According to r2SCAN+U, Fe2AlV3O12 in Cmcm has a largest atomic moment of 3.99 μB, a magnetisation of 0.00 T and a lead of parallel spins over the best other order of -17 meV per magnetic atom.

At the DFT-r2SCAN level, the niobium silver telluride Nb6AgTe in Cmcm, No. 63 shows a bulk modulus of 119 GPa.

At the DFT-HSE06 level, GaAs3O6 in P-62c, No. 190 shows a theoretical band gap of 4.55 eV.

At the DFT-r2SCAN level, a (113) slab of nickel copper germanide NiCu6Ge in P4/mmm, No. 123 (no spin) shows a work function of 4.71 eV.

According to r2SCAN+rVV10, intermetallic Ba2Ca6Rh in Fm-3m, No. 225 has a bulk modulus of 15 GPa.

According to DFT-HSE06, Ca5Zn3Ge4O16 in P-1, No. 2 has a theoretical least direct gap of 4.61 eV and a theoretical band gap with spin-orbit coupling of 4.61 eV.

According to DFT-HSE06, the rubidium barium oxide RbBa4O4 in I4/mmm, No. 139 has a theoretical band gap of 0.00 eV.

At the DFT-HSE06 level, Mn(SeO3)2 (manganese(IV) selenite) in P2_1/c, No. 14 shows a theoretical band gap of 3.39 eV.

According to optB86b-vdW, Ga8Te3S5 in R3m, No. 160 has a volume of 25.3 Å³ per atom.

According to DFT-r2SCAN, epsilon-Cu15Si4(111) (remark: on the Cu side of (111), next to Cu) has a barrier to splitting adsorbed CH4 in r2SCAN of 1.20 eV, a barrier to splitting gaseous CH4 in r2SCAN of 1.04 eV, an energy of CH4's fragments side by side in r2SCAN of 0.81 eV and a transition-state energy for splitting CH4 in r2SCAN of 1.04 eV.

According to DFT-r2SCAN, the potassium barium copper sulfide KBa3Cu8S8 in C2/m, No. 12 has a bulk modulus of 67 GPa.

According to DFT-HSE06, BAs (boron arsenide) in R-3m, No. 166 has a theoretical least direct gap of 2.89 eV and a theoretical band gap with spin-orbit coupling of 0.87 eV. Experimentally, BAs (cubic (zinc blende), F-43m) has a band gap of 1.82 eV (single crystal, 300 K, UV-visible absorption). Experimentally, BAs (zinc blende, F-43m) has a smallest direct gap of 4.12 eV (300 K, spectroscopic ellipsometry).

At the r2SCAN+rVV10 level, GaSi2O4(AsO4) in P3_2, No. 145 shows a volume of 12.8 Å³ per atom.

According to DFT-r2SCAN, the manganese aluminum germanide Mn2Al2Ge in P4/nmm, No. 129 has a volume of 14.7 Å³ per atom.

According to DFT-HSE06, the potassium tin oxide K2Sn2O3 in C2/m, No. 12 has a theoretical band gap of 1.79 eV.

At the DFT-r2SCAN level, intermetallic VNi12CuZn2(221) in P4/mmm, No. 123 (remark: on (221), next to Ni and V) shows a barrier to splitting adsorbed N2 in r2SCAN of 0.94 eV, a barrier to splitting gaseous N2 in r2SCAN of 0.29 eV, an energy of N2's fragments side by side in r2SCAN of -1.55 eV and a transition-state energy for splitting N2 in r2SCAN of 0.29 eV.

According to r2SCAN+U+rVV10, PbTi2Si2O(PO4)6 in R-3 has a net moment of 0.00 μB per atom.

According to DFT-r2SCAN, the bismuth aluminum fluoride BiAlF6 in R-3, No. 148 has an energy of formation of -3.13 eV per atom.

According to a learned potential, on a structure that the potential relaxed and DFT didn't, YCd16Zn15NTe31 in Cm, No. 8 has a volume by a learned potential, on a structure that it relaxed and DFT didn't of 30.51 Å³ per atom, a formation energy by a learned potential, on a structure that it relaxed and DFT didn't of -0.551 eV per atom and an energy above rivals by a learned potential, on a structure that it relaxed and DFT didn't of 48 meV per atom.

At the DFT-r2SCAN level, intermetallic Sc2CuAu in Fm-3m, No. 225 shows a shear modulus of 44 GPa and a Young's modulus of 115 GPa.

At the DFT-HSE06 level, the gadolinium protactinium oxide GdPaO4 in Pmmn, No. 59 shows a theoretical least direct gap of 4.72 eV.

At the r2SCAN0 level, the cesium silver bismuth fluoride CsAg7Bi8F32 in Cm, No. 8 shows a volume of 15.7 Å³ per atom.

At the r2SCAN+U+V (U and V by linear response) level, Ag3NiF6 in P21/c (element: Ag) shows a largest moment of an atom by r2SCAN+U+V of 1.76 μB.

According to learned potential, on a structure that it relaxed and DFT didn't, the (001) surface of Ru2ZnAl2 in I4mm has an adsorption energy of CO by a learned potential, on a structure that it relaxed and DFT didn't of -1.00 eV.